Computed values

Q: What does HSE06@PBE give for Zr2PbBaO6 (P4/mmm, #123) (+1.6% uniaxial strain along [001], other dimensions held)?
A: The theoretical band gap is 4.6 eV.

Q: What does HSE06@PBE give for HgNCl (P2_1/c, #14) (at 4 GPa)?
A: The theoretical band gap is 1.6 eV.

Task: estimate the HSE06 result for AlIn2N2Sb (P3m1, #156).
Answer: theoretical band gap 0.0 eV

Task: estimate the PBEsol result for ordered Ga0.25Al0.75N (P3m1, #156) (-1% biaxial strain in the (0001) plane).
Answer: theoretical band gap 3.3 eV
In the lab, Ga0.25Al0.75N (alloy, P63mc) shows a band gap of 5.2 eV (film, doped, 295 K, photoluminescence).

Q: What does PBE0@PBE give for GeSiO4 (Cc)?
A: The theoretical band gap is 6.8 eV.

Task: estimate the HSE06 result for a 2D sheet of GeTe (germanium telluride).
Answer: theoretical band gap 0.8 eV

Q: What does PBEsol0 give for ScAgSSe (Cc, #9)?
A: The theoretical band gap is 3.2 eV.

Q: What does PBEsol give for Ti2PbBaO6 (Amm2, #38) (+1.5% biaxial strain in the (001) plane, other dimensions held)?
A: The theoretical band gap is 2.3 eV.

Task: estimate the GLLB-SC result for Cd5PbS2Se4 (Cm, #8) (+0.75% uniaxial strain along [010]).
Answer: theoretical band gap 1.6 eV

Q: What does GLLB-SC give for a 2D sheet of BiSbSeTe2 (+3% uniaxial strain in its plane, at right angles to a shortest lattice vector)?
A: The theoretical band gap is 1.0 eV.

Q: What does GW (G₀W₀@PBE) give for Si3C5 (P-43m, #215) (-0.75% biaxial strain in the (001) plane)?
A: The theoretical band gap is 2.1 eV.

Q: What does r2SCAN give for Hf4Sr2PbBaO12 (I4/mmm, #139) (-0.5% biaxial strain in the (001) plane)?
A: The theoretical band gap is 4.1 eV.

Q: What does HSE06@PBE give for Zr2N2O (P1, #1)?
A: The theoretical band gap is 3.3 eV.

Task: estimate the HSEsol result for Ga3Sc2AlN6 (P3m1, #156).
Answer: theoretical band gap 2.5 eV

Task: estimate the LAK result for NaCl-type rubidium bromide.
Answer: theoretical band gap 4.8 eV
Measurements on it find an optical gap of 6.6 eV (lowest absorption peak).

Task: estimate the revPBE result for Re2AuLiO8 (I-4, #82).
Answer: theoretical band gap 1.2 eV

Task: estimate the HSE06+D3(BJ)-ATM result for AlGa2In3As6 (C222, #21).
Answer: theoretical band gap 1.0 eV

Q: What does PBE give for WTaSi4 (Cmmm, #65) (-2.25% uniaxial strain along [001])?
A: The theoretical band gap is 0.0 eV.

Task: estimate the RPBE result for SnGeSi (Pmm2, #25) (+1.5% uniaxial strain along [001], other dimensions held).
Answer: theoretical band gap 0.0 eV

Task: estimate the HSE06@PBE result for GeSi2N4 (Pm).
Answer: theoretical band gap 5.0 eV

Task: estimate the PBE result for a sheet of HfMoTe4.
Answer: theoretical band gap 0.0 eV

Q: What does LDA+U give for Rh2CdO4 (Fd-3m, #227)?
A: The theoretical band gap is 0.7 eV.

Q: What does r2SCAN give for 1H-AlCaSi?
A: The theoretical band gap is 0.0 eV.
In the lab, it shows a band gap of 0 eV (a metal, no gap).

Q: What does LDA give for Ru2WZr3Si3 (Amm2, #38)?
A: The theoretical band gap is 0.0 eV.